Formula	System	Theory	Maximum local spin moment [μB]	expt.
LiNbO3-type MnO$_{3}$Ti	(0001) in-plane biaxial strain of -1.5%	mBJ	4.413	unstrained MnO3Ti (R3c): ordered moment 3.9 μB (for Mn, 2 K, neutron diffraction)